Simulation summary

DFT-PBEsol predicts that chalcopyrite cadmium germanium arsenide [#122] (-1.5% biaxial strain in the (110) plane) has a lattice parameter along the a axis of 5.931 angstrom, a unit cell dimension c of 11.16 angstrom, a theoretical density of 5.668 g/cm^3, an average nearest-neighbour interatomic distance of 2.472 angstrom, a shortest As nearest-neighbour distance of 2.430 angstrom and a longest As bond length in the first coordination shell of 2.615 angstrom. Experimentally, unstrained CdGeAs2 (chalcopyrite, I-42d) has a density of 5.6 g/cm³ (298 K, crystalline). Experimentally, unstrained CdGeAs2 (tetragonal, I-42d) has a = 5.943, c = 11.217 Å. PET-OMAD-S (machine-learned potential) gives Hf₅C₃P₂ [#166] a C44 of 171.6 GPa, a Poisson's ratio νH in the Hill approximation of 0.215, an isotropic aggregate VP of 5.696 km s⁻¹, a polycrystalline shear wave velocity of 3.432 km s⁻¹ and a Debye temperature ΘD from the average sound velocity of 465.9 K. PET-OMat-S (machine-learned potential) predicts that Ni₂Ge₂TeSe [#4] has a frequency of the lowest Γ-point optical mode (negative values denote imaginary frequencies) of 76.84 1/cm. PBEsol0 predicts that Sc2In2GaN5 [R-3m] has a theoretical minimum direct band gap of 3.742 eV, a G_VRH of 116.2 GPa, a VRH-averaged elastic modulus E of 297.4 GPa, a C11 of 421.6 GPa, a C12 of 149.5 GPa and a C13 of 111.5 GPa. GFN1-xTB (tight binding) predicts that B5AlP5As [P3m1] (-1.5% uniaxial strain along [11-20]) has a volume of 13.5 Å³ per atom. HSE06+D3 gives H₂AlCl₅ [#1] a volume of 25.6 Å³ per atom. hybrid DFT (HSE06) predicts that EuCuSF [#129] has a magnetic moment per atom of 1.75 μB per atom. DFT (r2SCAN) gives K₄WO₅ [#79] (-1% biaxial strain in the (110) plane) a ΔE vs. the undeformed cell of 0.791 meV atom⁻¹ and a ⟨σ∥⟩ (tension positive) of -0.750 GPa. N12 gives B2 iron monosilicide (-1.5% uniaxial strain along [001]) a volume of 10.4 Å³ per atom. r2SCAN+rVV10 predicts that NbWSe2Te2 [P3m1] (+0.5% biaxial strain in the (0001) plane) (remark: doubtful: the average over energy may be far from the value at the Fermi level itself, and can even change the other way) has a DOS within ~0.4 eV of EF of 0.434 states/eV per atom. DFT (LDA) gives Rh₂NiAgAl₄ [#38] (at 10 GPa) a DOS within ~0.2 eV of EF of 0.396 states/eV per atom. MACE-MPA-0 (machine-learned potential) gives Rb₄CdZnSn₂ [#12] a frequency of the lowest Γ-point optical mode (negative values denote imaginary frequencies) of 37.05 1/cm. r2SCAN-L predicts that Mo₂CoAg [#25] (remark: doubtful: it includes the strain energy of another functional's geometry) has a heat of formation of 0.46 eV per atom. hybrid DFT (HSE06) gives CdHfO₃ (cadmium hafnate) [#148] a theoretical minimum direct band gap of 4.837 eV. SCAN gives Au₄Bi₃Sb [#139] a DOS within ~0.2 eV of EF of 0.485 states/eV per atom. DFT-PBEsol gives Ga₃N₂As [#146] (at 4.5 GPa) a volume of 14.1 Å³ per atom. MACE-MPA-0 (machine-learned potential) predicts that Rb2TaNbO6 [Imm2] has a frequency of the lowest Γ-point optical mode (negative values denote imaginary frequencies) of 68.44 1/cm. DFT (r2SCAN) gives Ti₃Mo₂Al [#123] (at 4 GPa) a DOS within ~0.2 eV of EF of 0.946 states/eV per atom. DFT-PBEsol gives Nb4AlC2 [R-3m] a DOS within ~0.2 eV of EF of 0.489 states/eV per atom, a G_VRH of 94.60 GPa, a VRH-averaged elastic modulus E of 244.8 GPa, a C11 of 365.4 GPa, a C12 of 119.2 GPa and a C13 of 121.7 GPa. MS-PBEl predicts that Pb₃HgS₄ [#1] (remark: doubtful) has an orientationally averaged effective hole mass (harmonic average) of 0.227 m0. DFT (r2SCAN) gives Bi₂GeN₂O₂ [#164] an orientationally averaged effective hole mass (harmonic average) of 1.033 m0 and a median optical transition energy E_med of 4.692 eV. MACE-MPA-0 (machine-learned potential) gives TiMoMn₄ [#216] (remark: without LO-TO splitting) a highest optical phonon frequency at Γ of 282 1/cm. PBEsol+D3(BJ) gives LiGe₂P₃ [#8] (remark: doubtful: it includes the strain energy of another functional's geometry) a heat of formation of -0.06 eV per atom. hybrid DFT (HSE06) predicts that InBi (indium bismuthide) [#136] has a volume of 40.6 Å³ per atom. Experimentally, InBi (P4/nmm) has a volume of 29.88 Å³/atom (diffraction).